## TiSSe (P3m1), on the lattice of HfSSe
HSE results
theoretical band gap: 0.9 eV

## rhombohedral YAlPAs (R3m, #160)
HSE06@PBE results
theoretical band gap: 2.1 eV

## ε-TiO
LDA results
theoretical band gap: 0.0 eV

## monoclinic WMo$_{3}$S$_{5}$Se$_{3}$ (Pm, #6), uniaxial [010] strain of +3%
GW (G₀W₀@PBE) results
theoretical band gap: 1.1 eV

## hexagonal InGaSe$_{2}$ (P$\bar{6}$m2, #187), +1.6% (0001) biaxial strain, out-of-plane dimension fixed
PBE+D3(BJ) results
theoretical band gap: 0.2 eV

## CsCu2Br3 (Cmcm)
r2SCAN+SOC results
theoretical band gap: 1.9 eV
experiment: optical gap 3.89 eV (powder, photoluminescence excitation peak at room temperature)

## tetragonal ScIn$_{2}$AlN$_{4}$ (P4mm, #99), uniaxial [110] strain of +0.8%
GGA-PBE results
theoretical band gap: 0.5 eV

## tetragonal CeCu2Ge2 (I4/mmm)
SCAN results
theoretical band gap: 0.0 eV
experiment: band gap 0 eV (a metal, no gap)